Compound & Symmetry & Case & Method & Result & observed \\
\hline
CoPt2Cu4 & Immm & - & PBEsol & magnetic moment 0.29 μB per atom & - \\
VSn2 & - & film, in (0001) orientation,, about 7 Å thick, with Pb for the outermost Sn & HSE12s & E_vac − E_F 3.89 eV & - \\
Ge2S2SeTe & Pm & - & HSE06+D3(BJ) & computed electronic band gap 0.00 eV & - \\
La2PdCu3As4 & P-4m2 & neutral oxygen interstitial, 30-atom cell & PBEsol & density of states within about 0.4 eV of the Fermi energy 0.301 states/eV per atom & - \\
Zn6STe5 & Pm & - & HSE06 & computed widest band gap in the vicinity of the Fermi level 1.750 eV; computed energy gap between occupied and unoccupied states 1.750 eV & - \\
HfRhP & P31m & neutral Rh-on-Hf antisite, 27-atom cell, from the pure elements & r2SCAN & formation enthalpy 2.35 eV & - \\
Ag7AuGa2Sb & Cm & - & PBEsol & formation energy per atom -0.03 eV atom⁻¹ & - \\
LiSrCrF6 & P312 & neutral hydrogen interstitial, 27-atom cell & SCAN+rVV10 & net μ_spin per cell 10 μB; highest spin moment of any atom 3.679 μB & - \\
Mn3Co4Ga & I4/mmm & - & r2SCAN & a 4.003 angstrom; lattice parameter c 11.41 angstrom; calculated density 8.538 g/cm3; mean distance to the closest neighbouring atom 2.440 angstrom; minimum interatomic distance 2.426 angstrom & - \\
Mg3ZnGa4 & P-1 & neutral oxygen interstitial, 32-atom cell & PBEsol & density of states within about 0.4 eV of the Fermi energy 0.346 states/eV per atom & - \\
IrPd3Ge2Si2 & Pm & As substituting for Ge (site 2 of 2), 25% As & r2SCAN & density of states within about 0.4 eV of the Fermi energy 0.267 states/eV per atom & - \\
LaFeO3 & R-3c & - & HISS & highest spin moment of any atom 4.189 μB & LaFeO3 (orthorhombic perovskite, Pnma): ordered moment 3.9 μB (for Fe) \\